Task: estimate the PBEsol result for In7Cu3Ni4 (P3m1, No. 156) (remark: doubtful).
Answer: N(E) within ~0.4 eV of EF 0.769 states/eV per atom

Task: estimate the SevenNet-l3i5 (machine-learned potential) result for SnLi2TeO6 (R3, No. 146).
Answer: volume 10.8 Å³ per atom
Experimentally, SnLi2TeO6 (Pnn2) has a volume of 10.89 Å³/atom (diffraction).

Task: estimate the PBEsol result for a nanosheet of MoSeTe (in-plane strain: +1.2%, biaxial).
Answer: frequency of the lowest Γ-point optical mode (negative values denote imaginary frequencies) 136.9 1/cm

Q: What does LDA give for carbon dioxide (CO2) (P3_221, No. 154) (at a pressure of 9 GPa)?
A: The volume is 6.7 Å³ per atom.
When CO2 (Pa-3) at ambient pressure is measured, the volume is 14.82 Å³/atom (150 K, diffraction).

Q: What does PBE give for ZnFe6Si (P2/m, No. 10) (uniaxial strain ε = +0.8% along [100])?
A: The volume is 11.8 Å³ per atom.

Task: estimate the PBE+rVV10L result for Al2Ga (I4/mmm, No. 139).
Answer: volume 16.9 Å³ per atom

Q: What does r²SCAN+rVV10 give for YLa5O9 (P3m1, No. 156) (remark: doubtful: it includes the strain energy of another functional's geometry)?
A: The E_f is -3.81 eV/atom.

Q: What does HSE06@PBE give for cubic Ba2BiTaO6 (Fm-3m)?
A: The calculated smallest direct gap is 3.861 eV.
In the lab, Ba2BiTaO6 (R-3) shows a band gap of 3.2 eV (film, 40 nm, optical absorption).

Q: What does PBE+U give for Zn3Fe4V5O16 (P-4m2, No. 115)?
A: The magnetic moment per atom is 1.04 Bohr magnetons per atom.

Q: What does PBEsol give for AgK5Se3 (P-62m, No. 189) (+1.5% (0001) biaxial strain, out-of-plane dimension fixed)?
A: The frequency of the lowest Γ-point optical mode (negative values denote imaginary frequencies) is 35.01 1/cm.

Q: What does LDA give for TaNbP2 (P-6m2, No. 187) (remark: doubtful)?
A: The N(E) within ~0.2 eV of EF is 0.190 states/eV per atom.

Q: What does PBEsol give for KCsI2 (R-3m, No. 166) (at a pressure of 2 GPa)?
A: The calculated smallest direct gap is 4.088 eV.

Q: What does PBEsol give for o-hafnium dioxide (Pca2_1, No. 29) (uniaxial strain ε = -0.8% along [010])?
A: The εs is 21.2.
When HfO2 (orthorhombic ferroelectric, Pca21) is measured, the static permittivity is 30 (approximate value, polycrystalline film).

Task: estimate the Tersoff (force field) result for Si5Ge3 (P-43m) (-2.25% uniaxial strain along [110], other dimensions held).
Answer: frequency of the lowest Γ-point optical mode (negative values denote imaginary frequencies) 176.7 1/cm

Q: What does r2SCAN give for Bi2TeSe (R-3m, No. 166)?
A: The N(E) within ~0.2 eV of EF is 0.510 states/eV per atom.

Task: estimate the optB88-vdW result for TaYBr7Cl (P1, No. 1).
Answer: volume 31.5 Å³ per atom